First-principles data

Crystal & Symmetry & Case & Method & Remark & Result & experimental value \\
\hline
Ru2RhAl & P2/m & - & DFT (LDA) & - & formation enthalpy -0.22 eV atom⁻¹ & - \\
B19 TiAu & Pmma & -3% (100) biaxial strain & DFT (r2SCAN) & - & mean atomic volume 16.2 Å³ per atom & unstrained TiAu (Pm-3m): volume 17.23 Å³/atom (diffraction) \\
tetragonal HfTiMnNi & P4mm & at the lattice parameters of HfTiMnRh & DFT (r2SCAN) & - & lowest optical-branch frequency at the BZ center (negative for an imaginary mode) 108.2 1/cm & - \\
orthorhombic Rh$_5$Ge$_3$ & Cmmm & at the lattice parameters of Rh$_5$Sn$_3$ & HISS & - & calculated energy band gap 0.00 eV & unstrained Rh5Ge3 (Pbam): band gap 0 eV (a metal, no gap) \\
trigonal ZrW$_2$Mo$_2$C$_5$ & P3m1 & - & DFT (LDA) & - & DOS near E$_F$ (about ±0.2 eV) 0.389 states/eV per atom & - \\
C15 TaV$_2$ & Fd$\bar{3}$m & -1.6% (111) biaxial strain & DFT (PBEsol) & - & DOS near E$_F$ (about ±0.2 eV) 1.352 states/eV per atom; strain-induced change in total energy 3.779 meV atom⁻¹; average of the two in-plane principal stresses (tension taken as positive) -3.504 GPa & - \\
monoclinic Na$_2$TlInBr$_4$ & P2/m & -1.5% [100] uniaxial strain & hybrid DFT (HSE06) & - & calculated energy band gap 3.25 eV & - \\
NaRhCl6 & R-3 & - & SevenNet-0 (machine-learned potential) & doubtful: it relaxed to a cell whose proportions differ from the given one's by over 8% & mean atomic volume 26.4 Å³ per atom & - \\
tetragonal RuPt$_2$Au & P4/mmm & - & PET-OMAD-S (machine-learned potential) & - & VRH shear modulus G 82.87 GPa; E$_{VRH}$ 222.8 GPa; elastic stiffness c11 386.9 GPa; elastic stiffness c12 155.6 GPa; elastic stiffness c13 188.7 GPa; elastic stiffness c33 309.3 GPa & - \\
rhombohedral MgBe$_2$Zn$_2$Se$_5$ & R3m & - & PET-OMAD-S (machine-learned potential) & - & formation enthalpy -0.78 eV atom⁻¹ & - \\
rutile titanium(IV) oxide & P4$_2$/mnm & - & GFN1-xTB (tight binding) & - & lowest optical-branch frequency at the BZ center (negative for an imaginary mode) -174.7 1/cm & - \\
orthorhombic Ca$_3$Ag$_2$Zn & Cmmm & - & DFT (LDA) & - & mean atomic volume 22.7 Å³ per atom & - \\